Calculated properties

r²SCAN run on Pb2H3I [P-3m1] finished: density of states within about 0.2 eV of the Fermi level = 0.024 states/eV per atom
PBEsol run on BaSrMgGa2As4 [Cm] (remark: doubtful) finished: density of states within about 0.2 eV of the Fermi level = 0.199 states/eV per atom
r²SCAN run on LaZn3Al [I4mm], at 8 GPa finished: density of states within about 0.2 eV of the Fermi level = 0.384 states/eV per atom
PBEsol run on Y2C electride [R-3m], +0.75% biaxial strain in the (10-10) plane finished: density of states within about 0.2 eV of the Fermi level = 0.930 states/eV per atom, mean Fermi velocity = 2.307 10⁵ m/s, energy relative to the unstrained cell = 0.915 meV/atom, mean in-plane stress, positive in tension = 0.906 GPa
MS-PBEl run on Zr2RuPt3Si4 [P-4m2], under 10 GPa finished: density of states within about 0.2 eV of the Fermi level = 0.332 states/eV per atom
WC+SOC run on La2Cu2AlInGa4 [Pmm2], biaxially strained by +1.5% in the (100) plane, cell otherwise fixed finished: density of states within about 0.2 eV of the Fermi level = 0.301 states/eV per atom
r²SCAN run on MnCo2Zn [Fm-3m] finished: density of states within about 0.2 eV of the Fermi level = 0.997 states/eV per atom, mean Fermi velocity = 2.633 10⁵ m/s, spin polarisation near the Fermi level = -51.87 %, shear modulus (Hill average) = 73.02 GPa, Young's modulus (Hill average) = 185.5 GPa, elastic constant C11 = 172.4 GPa
r²SCAN run on Li3PuO4 [I4/mmm] (remark: doubtful) finished: density of states within about 0.2 eV of the Fermi level = 0.311 states/eV per atom, spin polarisation near the Fermi level = 100 %
WC run on VNi3Se4 [P-42m] finished: density of states within about 0.2 eV of the Fermi level = 1.026 states/eV per atom
rMS-RPBEl run on GaSnBi2 [Fm-3m] finished: density of states within about 0.2 eV of the Fermi level = 0.609 states/eV per atom
PBEsol run on Hf2Pt2Co2ZnGa [P-4m2], [110] axis strained uniaxially by +1.5% finished: density of states within about 0.2 eV of the Fermi level = 0.608 states/eV per atom, spin polarisation near the Fermi level = -13.82 %, largest spin moment on one atom = 0.912 μB, energy relative to the unstrained cell = -1.137 meV/atom, uniaxial stress, positive in tension = -1.378 GPa
PBEsol run on PbCdSSe [P2/m] finished: density of states within about 0.2 eV of the Fermi level = 0.155 states/eV per atom
r²SCAN run on LiY2Cu2 [P4/mbm] (remark: doubtful) finished: density of states within about 0.2 eV of the Fermi level = 0.817 states/eV per atom
vdW-DF-cx run on cobalt metagermanate (CoGeO3) [Cmcm], in the MnGeO3 lattice finished: density of states within about 0.2 eV of the Fermi level = 0.512 states/eV per atom, spin polarisation near the Fermi level = -99.98 %, largest spin moment on one atom = 2.549 μB [measured: unstrained CoGeO3 (C2/c): ordered moment 4.39 μB (single crystal, for Co, 3 K, single-crystal neutron diffraction)]
PBEsol run on Cu2Au6In [Immm] finished: density of states within about 0.2 eV of the Fermi level = 0.307 states/eV per atom
rev-vdW-DF2 run on osmium hexafluoride (OsF6) [P-31m] finished: density of states within about 0.2 eV of the Fermi level = 0.915 states/eV per atom, spin polarisation near the Fermi level = 100 %, largest spin moment on one atom = 1.392 μB
r²SCAN run on TiTaNb3 [Fmm2], in the TiTaW3 lattice finished: density of states within about 0.2 eV of the Fermi level = 1.395 states/eV per atom
PBEsol+SOC run on Heusler MnCo2Si, +1.2% (001) biaxial strain finished: density of states within about 0.2 eV of the Fermi level = 0.303 states/eV per atom, largest spin moment on one atom = 2.945 μB, largest orbital moment on one atom, in size = 0.027 μB [measured: unstrained MnCo2Si (Heusler, Fm-3m): ordered moment 3.57 μB (for Mn)]
HSE06 run on NbRu2RhAl2 [P4mm] finished: density of states within about 0.2 eV of the Fermi level = 0.266 states/eV per atom
revTPSS run on Ca3Ag2Al [P4/mmm] finished: density of states within about 0.2 eV of the Fermi level = 0.658 states/eV per atom
vdW-DF2 run on In3P2Sb [I4/mmm] finished: density of states within about 0.2 eV of the Fermi level = 0.732 states/eV per atom
LDA run on In3PBi2 [P4/mmm] finished: density of states within about 0.2 eV of the Fermi level = 0.535 states/eV per atom
HSEsol run on In2BiSe [R-3m] (remark: doubtful) finished: density of states within about 0.2 eV of the Fermi level = 0.316 states/eV per atom
LDA run on Ti3Sb [Pm-3n], -2.4% biaxial strain in the (001) plane, other dimensions held finished: density of states within about 0.2 eV of the Fermi level = 1.665 states/eV per atom